First-principles data

## MoTa4Si3C8 (P3m1)
HSE06 results
density of states N(E) averaged over approximately EF ± 0.4 eV: 0.309 states/eV per atom

## Cr5Nb3C4 (P4mm), moments aligned ferromagnetically
optPBE-vdW results
density of states N(E) averaged over approximately EF ± 0.4 eV: 0.597 states/eV per atom
spin polarisation in the vicinity of the Fermi level: 16.22 %
largest on-site spin moment: 1.830 Bohr magnetons

## FeCu2Al4 (R3m), R3m order with 75% unlike pairs
PBEsol results
remark: doubtful: the average over energy may be far from the value at the Fermi level itself, and can even change the other way
density of states N(E) averaged over approximately EF ± 0.4 eV: 0.426 states/eV per atom

## GaZnAu4Ce (P4/nmm)
PBEsol results
density of states N(E) averaged over approximately EF ± 0.4 eV: 1.577 states/eV per atom
spin polarisation in the vicinity of the Fermi level: 38.07 %
largest on-site spin moment: 0.442 Bohr magnetons
total-energy difference E − E(ordered I-4m2): -1.208 meV/atom

## Pd4In3Sn3 (P2/c)
HSE06 results
density of states N(E) averaged over approximately EF ± 0.4 eV: 0.316 states/eV per atom

## Cu2CaO3 (Pmmn), under uniaxial strain of +3% in the [100] direction, other dimensions fixed
PBEsol results
density of states N(E) averaged over approximately EF ± 0.4 eV: 0.294 states/eV per atom
strain energy: 6.984 meV/atom
uniaxial stress (tension positive): 5.848 GPa

## Sn2SSe3 (Pmm2)
HSE06 results
density of states N(E) averaged over approximately EF ± 0.4 eV: 0.161 states/eV per atom

## Al3CuLiNiY3 (P-62c), +2.4% biaxial strain parallel to (0001), zero out-of-plane strain
r2SCAN results
density of states N(E) averaged over approximately EF ± 0.4 eV: 0.733 states/eV per atom
strain energy: 10.91 meV/atom
direction-averaged in-plane stress σip (positive for tension): 3.490 GPa

## Mo3NbTa2 (I4/mmm), biaxially strained by -2.25% in the (001) plane
r2SCAN results
density of states N(E) averaged over approximately EF ± 0.4 eV: 0.669 states/eV per atom
strain energy: 24.69 meV/atom
direction-averaged in-plane stress σip (positive for tension): -10.70 GPa

## In3Pu (P4/mmm), +2.4% biaxial strain parallel to (001), zero out-of-plane strain
r2SCAN results
remark: not the ground state
density of states N(E) averaged over approximately EF ± 0.4 eV: 0.945 states/eV per atom
largest on-site spin moment: 5.242 Bohr magnetons

## FeCuSr2O3Se (P4/nmm)
r2SCAN results
density of states N(E) averaged over approximately EF ± 0.4 eV: 0.170 states/eV per atom
spin polarisation in the vicinity of the Fermi level: -54.50 %
largest on-site spin moment: 3.921 Bohr magnetons
experimental value: ordered moment = 4.07 μB (for Fe, 1.5 K, neutron powder diffraction)

## TiMo3Se6Te2 (Imm2)
LDA results
density of states N(E) averaged over approximately EF ± 0.4 eV: 0.473 states/eV per atom

## Ni9YLa2 (R-3m), +1.12% [0001]/[1-100] shear strain
PBEsol results
density of states N(E) averaged over approximately EF ± 0.4 eV: 0.963 states/eV per atom
strain energy: 0.275 meV/atom
stress in shear: 0.541 GPa

## Zn3LaO4 (Pm-3n)
HSE12s results
density of states N(E) averaged over approximately EF ± 0.4 eV: 0.156 states/eV per atom

## NiSeS (P2_13)
LDA results
density of states N(E) averaged over approximately EF ± 0.4 eV: 0.611 states/eV per atom

## ZrTi6Sn4 (R-3m), +2% biaxial strain in the (0001) plane
PBEsol results
density of states N(E) averaged over approximately EF ± 0.4 eV: 1.083 states/eV per atom
strain energy: 10.69 meV/atom
direction-averaged in-plane stress σip (positive for tension): 4.468 GPa

## SnGe10C3 (Imm2)
LDA results
density of states N(E) averaged over approximately EF ± 0.4 eV: 0.187 states/eV per atom

## Rh6NdGe4 (P-6m2)
SG4 results
density of states N(E) averaged over approximately EF ± 0.4 eV: 0.419 states/eV per atom

## ZrTiN2 (C2), -1.5% biaxial strain in the (010) plane
LDA results
density of states N(E) averaged over approximately EF ± 0.4 eV: 0.393 states/eV per atom

## Al23Cr4 (P6_3/mmc)
r2SCAN+rVV10 results
density of states N(E) averaged over approximately EF ± 0.4 eV: 0.462 states/eV per atom

## GaAl3Zn4Rh4Ir4 (P-42m)
LDA results
remark: doubtful
density of states N(E) averaged over approximately EF ± 0.4 eV: 0.323 states/eV per atom

## SbSe2 (Pa-3)
HSE06+D3(BJ) results
density of states N(E) averaged over approximately EF ± 0.4 eV: 0.680 states/eV per atom

## FeIr2Al4 (P4/mmm)
BLYP results
density of states N(E) averaged over approximately EF ± 0.4 eV: 0.348 states/eV per atom

## Sn2AuCo9 (P-3m1)
HSE12s results
density of states N(E) averaged over approximately EF ± 0.4 eV: 0.347 states/eV per atom
spin polarisation in the vicinity of the Fermi level: -39.03 %
largest on-site spin moment: 2.160 Bohr magnetons

## GaCr3C2 (P6_3/mmc), uniaxially strained by +0.5% along [11-20]
PBEsol results
density of states N(E) averaged over approximately EF ± 0.4 eV: 0.983 states/eV per atom
spin polarisation in the vicinity of the Fermi level: 6.89 %
largest on-site spin moment: 0.676 Bohr magnetons
strain energy: 0.206 meV/atom
uniaxial stress (tension positive): 1.323 GPa

## PtHf3S4Te4 (P2/m)
rev-vdW-DF2 results
density of states N(E) averaged over approximately EF ± 0.4 eV: 0.336 states/eV per atom

## BiPd5 (Cmme), under uniaxial strain of +2.25% in the [100] direction, other dimensions fixed
r2SCAN results
density of states N(E) averaged over approximately EF ± 0.4 eV: 0.721 states/eV per atom
strain energy: 5.193 meV/atom
uniaxial stress (tension positive): 4.310 GPa

## NbTiC (P3m1), P3m1 chemical order, 25% hetero-pairs
r2SCAN+rVV10 results
density of states N(E) averaged over approximately EF ± 0.4 eV: 0.704 states/eV per atom

## V3WO8 (Cmmm), biaxially strained by -1% in the (001) plane
PBEsol results
density of states N(E) averaged over approximately EF ± 0.4 eV: 0.495 states/eV per atom
spin polarisation in the vicinity of the Fermi level: 57.03 %
largest on-site spin moment: 1.442 Bohr magnetons
strain energy: 2.802 meV/atom
direction-averaged in-plane stress σip (positive for tension): -4.168 GPa

## NbTiSi4 (C2/m), biaxially strained by +1.5% in the (001) plane
BLYP results
density of states N(E) averaged over approximately EF ± 0.4 eV: 0.429 states/eV per atom

## Nb5TaC3S6 (Cm)
r2SCAN results
density of states N(E) averaged over approximately EF ± 0.4 eV: 0.271 states/eV per atom

## MoNbTe4 (P-3m1)
r2SCAN results
density of states N(E) averaged over approximately EF ± 0.4 eV: 0.441 states/eV per atom